Simulation summary

Task: estimate the rVV10 result for C₉Si₇ (Pmm2).
Answer: mean atomic volume 13.9 Å³ per atom

Q: What does GFN1-xTB (tight binding) give for AlGa₃N₄ (Amm2)?
A: The mean atomic volume is 12.8 Å³ per atom.

Task: estimate the DFT (PBE) result for V3Pd10Tl9 (C2/m).
Answer: mean atomic volume 19.2 Å³ per atom

Task: estimate the SevenNet-0 (machine-learned potential) result for NiZrP2 (P4/nmm).
Answer: mean atomic volume 14.7 Å³ per atom

Task: estimate the PET-OMat-S (machine-learned potential) result for Hf₄W₃ (Imm2).
Answer: mean atomic volume 19.3 Å³ per atom

Task: estimate the DFT (PBE) result for MgO₄Sn₃ (Cm).
Answer: mean atomic volume 18.2 Å³ per atom

Q: What does DFT (PBEsol) give for GaInNSb (R3m) (-1.6% [0001] uniaxial strain)?
A: The mean atomic volume is 21.3 Å³ per atom.

Task: estimate the DFT (PBEsol) result for Hf₂O₈PbSi (P3m1) (under 8 GPa).
Answer: mean atomic volume 24.6 Å³ per atom

Q: What does PBE+D3(BJ) give for trigonal Se (remark: doubtful: it relaxed to a cell whose proportions differ from the given one's by over 8%)?
A: The mean atomic volume is 24.2 Å³ per atom.
In the lab, it shows a volume of 26.10 Å³/atom (diffraction).

Q: What does DFT (PBE) give for CoOPdS (R3m) ((112̄0)-plane biaxial strain: +2%)?
A: The mean atomic volume is 13.6 Å³ per atom.

Task: estimate the r2SCAN meta-GGA result for Al₂GaO₆Sc (Pmma) (Pmma ordering, 67% unlike pairs).
Answer: mean atomic volume 9.3 Å³ per atom

Q: What does DFT-LDA give for CSi₇ (Amm2) (under 1.5 GPa)?
A: The mean atomic volume is 16.6 Å³ per atom.

Task: estimate the DFT (PBE) result for LaTaO4 (Cmc21) (+1.5% biaxial strain in the (001) plane).
Answer: mean atomic volume 14.1 Å³ per atom
Experiment gives unstrained LaTaO4 (Cmc21) a volume of 13.61 Å³/atom (diffraction).

Task: estimate the DFT (PBEsol) result for Al₈BC₅ (R3̄m).
Answer: mean atomic volume 11.8 Å³ per atom

Task: estimate the WC result for HgS₂Zn (P6₃mc) (+2.4% [112̄0] uniaxial strain).
Answer: mean atomic volume 22.7 Å³ per atom

Q: What does DFT (PBE) give for LuTl3 (Pm-3m)?
A: The mean atomic volume is 26.9 Å³ per atom.
Experimentally, it has a volume of 25.18 Å³/atom (diffraction).

Q: What does DFT (PBEsol) give for Cd₃MgS₄ (Cmmm)?
A: The mean atomic volume is 19.2 Å³ per atom.

Q: What does MACE-MPA-0 (machine-learned potential) give for Fe6CoNi5 (P4/mmm) (+1% biaxial strain in the (001) plane)?
A: The mean atomic volume is 11.5 Å³ per atom.

Q: What does MACE-MPA-0 (machine-learned potential) give for O₂Ti (Fd3̄m) ((001)-plane biaxial strain: -1.2%)?
A: The mean atomic volume is 24.7 Å³ per atom.
When unstrained O2Ti (P42/mnm) is measured, the volume is 10.40 Å³/atom (diffraction).

Q: What does DFT (PBEsol) give for CuLi₂Mn₃O₈ (R3m)?
A: The mean atomic volume is 9.5 Å³ per atom.

Task: estimate the DFT (PBEsol) result for Cd₃Se₅Zn₂ (R3m) ((112̄0)-plane biaxial strain: +0.5%).
Answer: mean atomic volume 26.0 Å³ per atom

Q: What does r2SCAN+D3(BJ) give for F₄Sn (I4/mmm) (under 2 GPa)?
A: The mean atomic volume is 12.3 Å³ per atom.
In experiments on F4Sn (I4/mmm) at ambient pressure, the volume is 13.01 Å³/atom (diffraction).

Task: estimate the rigid-ion Morse (force field) result for BaO₆SrZr₂ (Imm2) (under 4 GPa).
Answer: mean atomic volume 14.2 Å³ per atom

Task: estimate the CHGNet 0.3.0 (machine-learned potential) result for Al₅In₃Sb₈ (Cm) ((010)-plane biaxial strain: +3%).
Answer: mean atomic volume 32.8 Å³ per atom

Q: What does DFT (PBEsol) give for Ag4Ga7Al (Amm2)?
A: The mean atomic volume is 18.9 Å³ per atom.

Task: estimate the EAM (force field) result for Mo₄TaTiW₂ (R3̄m) ((0001)-plane biaxial strain: -1%).
Answer: mean atomic volume 16.1 Å³ per atom

Q: What does MACE-MPA-0 (machine-learned potential) give for C₅Ti₈ (R3̄m)?
A: The mean atomic volume is 12.4 Å³ per atom.

Q: What does PBE+D3(BJ) give for Cl₂Se₃ (P2₁/c)?
A: The mean atomic volume is 25.8 Å³ per atom.

Task: estimate the SevenNet-l3i5 (machine-learned potential) result for Cd2HgF6 (Immm) (+2% biaxial strain in the (100) plane).
Answer: mean atomic volume 14.4 Å³ per atom

Q: What does DFT (PBE) give for InGaZnO4 (R3m) (-0.75% biaxial strain in the (0001) plane)?
A: The mean atomic volume is 12.0 Å³ per atom.

Q: What does DFT (PBEsol) give for TaSiC2 (P3m1) (P3m1 order with 12% unlike pairs)?
A: The mean atomic volume is 12.1 Å³ per atom.

Task: estimate the SevenNet-0 (machine-learned potential) result for Ta3VS10 (P4mm).
Answer: mean atomic volume 33.1 Å³ per atom